GGA-PBEsol predicts that B₂AsSb (R3m) (uniaxial strain ε = +3% along [0001]) has a longitudinal speed of sound in a polycrystal of 6.500 km/s, a transverse speed of sound in a polycrystal of 4.170 km/s and an elastic Debye temperature of 539.8 K.
SevenNet-l3i5 (machine-learned potential) gives TaWMo2 (F-43m) a longitudinal speed of sound in a polycrystal of 4.986 km/s, a transverse speed of sound in a polycrystal of 1.837 km/s and an elastic Debye temperature of 243.9 K.
GGA-PBEsol gives HfPtSi (F4̄3m) ((111) plane strained biaxially by +0.75%) a longitudinal speed of sound in a polycrystal of 4.664 km/s, a transverse speed of sound in a polycrystal of 2.404 km/s and an elastic Debye temperature of 302.4 K.
GGA-PBEsol gives ZnSiN2 (R3m) (+1.5% biaxial strain in the (11-20) plane) a longitudinal speed of sound in a polycrystal of 7.803 km/s, a transverse speed of sound in a polycrystal of 4.408 km/s and an elastic Debye temperature of 663.5 K.
GGA-PBEsol predicts that Cd₂TiSnO₆ (R3) has a longitudinal speed of sound in a polycrystal of 5.755 km/s, a transverse speed of sound in a polycrystal of 2.689 km/s and an elastic Debye temperature of 389.1 K.
GGA-PBEsol gives GaBNP (P3m1) ((0001) plane strained biaxially by +1.2%) a longitudinal speed of sound in a polycrystal of 8.406 km/s, a transverse speed of sound in a polycrystal of 5.155 km/s and an elastic Debye temperature of 740.7 K.
GGA-PBEsol gives 3C-SiC (uniaxial strain ε = +1.5% along [111]) a longitudinal speed of sound in a polycrystal of 11.99 km/s, a transverse speed of sound in a polycrystal of 7.618 km/s and an elastic Debye temperature of 1140 K. In the lab, unstrained SiC (3C, F-43m) shows a Debye temperature of 1200 K (300 K). In the lab, unstrained SiC (cubic, F-43m) shows a longitudinal speed of sound of 11.2 km/s. In the lab, unstrained SiC (phase not stated) shows a transverse speed of sound of 7.27 km/s (approximate).
PET-OMAD-S (machine-learned potential) gives CsCl-type LiHg (Pm3̄m) a longitudinal speed of sound in a polycrystal of 2.450 km/s, a transverse speed of sound in a polycrystal of 1.293 km/s and an elastic Debye temperature of 166.7 K.
PET-OMAD-S (machine-learned potential) gives rock-salt NaBr (Fm-3m) (at 4 GPa) a longitudinal speed of sound in a polycrystal of 4.016 km/s, a transverse speed of sound in a polycrystal of 2.117 km/s and an elastic Debye temperature of 248.6 K. As measured, NaBr (Fm-3m) at ambient pressure has a longitudinal speed of sound of 3.284 km/s (298 K). As measured, NaBr (NaCl structure, Fm-3m) at ambient pressure has a transverse speed of sound of 1.912 km/s (polycrystal, derived from elastic constants and density, VRH average). As measured, NaBr (cubic, Fm-3m) at ambient pressure has a Debye temperature of 225 K (single crystal).
PET-OMAD-S (machine-learned potential) gives NbMo (Pm-3m) a longitudinal speed of sound in a polycrystal of 5.365 km/s, a transverse speed of sound in a polycrystal of 2.429 km/s and an elastic Debye temperature of 321.6 K. As measured, Nb0.5Mo0.5 (alloy, bcc, Im-3m) has a Debye temperature of 380 K (calorimetric).
GGA-PBEsol predicts that Lu₂HfB₆ (R3̄m) has a longitudinal speed of sound in a polycrystal of 6.874 km/s, a transverse speed of sound in a polycrystal of 4.488 km/s and an elastic Debye temperature of 669.8 K.
PET-OMAD-S (machine-learned potential) predicts that B1 ScSb (external pressure of 4.5 GPa) has a longitudinal speed of sound in a polycrystal of 4.788 km/s, a transverse speed of sound in a polycrystal of 2.547 km/s and an elastic Debye temperature of 297.7 K.
PET-OMAD-S (machine-learned potential) gives rock-salt TaC (Fm3̄m) (external pressure of 7.5 GPa) a longitudinal speed of sound in a polycrystal of 6.083 km/s, a transverse speed of sound in a polycrystal of 3.306 km/s and an elastic Debye temperature of 498.4 K. Experiment gives TaC (rock salt, Fm-3m) at ambient pressure a Debye temperature of 590 K (powder, calorimetric, specific heat).
PET-OMAD-S (machine-learned potential) gives B1 RbF (external pressure of 3 GPa) a longitudinal speed of sound in a polycrystal of 3.914 km/s, a transverse speed of sound in a polycrystal of 1.989 km/s and an elastic Debye temperature of 243.2 K. When RbF (NaCl structure, Fm-3m) at ambient pressure is measured, the Debye temperature is 216 K (298 K, from Debye-Waller factors, X-ray/neutron diffraction or Mossbauer). When RbF (rock salt, Fm-3m) at ambient pressure is measured, the longitudinal speed of sound is 3.416 km/s (295 K, Hill average of single-crystal constants, ultrasonic pulse) and the transverse speed of sound is 1.828 km/s (295 K, Hill average of single-crystal constants, ultrasonic pulse).
PET-OMAD-S (machine-learned potential) predicts that CsCl-type NiBe has a longitudinal speed of sound in a polycrystal of 6.711 km/s, a transverse speed of sound in a polycrystal of 3.643 km/s and an elastic Debye temperature of 589.9 K.
PET-OMat-S+D3(BJ) (machine-learned potential) gives Mg3HgSe4 (P-43m) a longitudinal speed of sound in a polycrystal of 3.839 km/s, a transverse speed of sound in a polycrystal of 1.717 km/s and an elastic Debye temperature of 192.9 K.
PET-OMAD-S (machine-learned potential) predicts that CsCl-type MgRh has a longitudinal speed of sound in a polycrystal of 5.330 km/s, a transverse speed of sound in a polycrystal of 2.945 km/s and an elastic Debye temperature of 399.5 K.
GGA-PBE gives Nb a longitudinal speed of sound in a polycrystal of 4.992 km/s, a transverse speed of sound in a polycrystal of 1.903 km/s and an elastic Debye temperature of 244.8 K. Experimentally, it has a longitudinal speed of sound of 4.92 km/s (polycrystal, 293 K), a transverse speed of sound of 2.1 km/s (polycrystal, 293 K) and a Debye temperature of 275 K (bcc, calorimetric, approximate).
PET-OMAD-S (machine-learned potential) predicts that perovskite-type YRh3B (Pm-3m) has a longitudinal speed of sound in a polycrystal of 5.614 km/s, a transverse speed of sound in a polycrystal of 2.980 km/s and an elastic Debye temperature of 409.0 K.
GGA-PBEsol gives rock-salt RbCl (Fm-3m) a longitudinal speed of sound in a polycrystal of 3.109 km/s, a transverse speed of sound in a polycrystal of 1.710 km/s and an elastic Debye temperature of 173.5 K. Experiment gives RbCl (Fm-3m) a longitudinal speed of sound of 3.07 km/s (rock salt, 300 K, Hill average of single-crystal elastic constants, ultrasonic pulse), a transverse speed of sound of 1.65 km/s (298 K) and a Debye temperature of 165 K (calorimetric, low-temperature limit).
PET-OMAD-S (machine-learned potential) gives AlSb (F-43m) (at 2 GPa) a longitudinal speed of sound in a polycrystal of 4.786 km/s, a transverse speed of sound in a polycrystal of 2.610 km/s and an elastic Debye temperature of 285.1 K. As measured, AlSb (F-43m) at ambient pressure has a longitudinal speed of sound of 4.91 km/s, a transverse speed of sound of 2.84 km/s and a Debye temperature of 292 K.
PET-OMAD-S (machine-learned potential) predicts that A15 V3Si (Pm-3n) has a longitudinal speed of sound in a polycrystal of 7.109 km/s, a transverse speed of sound in a polycrystal of 3.787 km/s and an elastic Debye temperature of 542.5 K. In experiments on it, the longitudinal speed of sound is 7.12 km/s (by ultrasound), the transverse speed of sound is 3.82 km/s (by ultrasound) and the Debye temperature is 330 K.
GGA-PBEsol gives RuIr (P4/mmm) a longitudinal speed of sound in a polycrystal of 6.293 km/s, a transverse speed of sound in a polycrystal of 3.742 km/s and an elastic Debye temperature of 515.7 K.
GGA-PBEsol predicts that GaAs ((001) plane strained biaxially by -4.5%) has a longitudinal speed of sound in a polycrystal of 5.088 km/s, a transverse speed of sound in a polycrystal of 2.767 km/s and an elastic Debye temperature of 330.2 K. Experimentally, unstrained GaAs (F-43m) has a transverse speed of sound of 3.35 km/s (300 K). Experimentally, unstrained GaAs (cubic, F-43m) has a longitudinal speed of sound of 5.2 km/s. Experimentally, unstrained GaAs (zincblende, F-43m) has a Debye temperature of 340 K.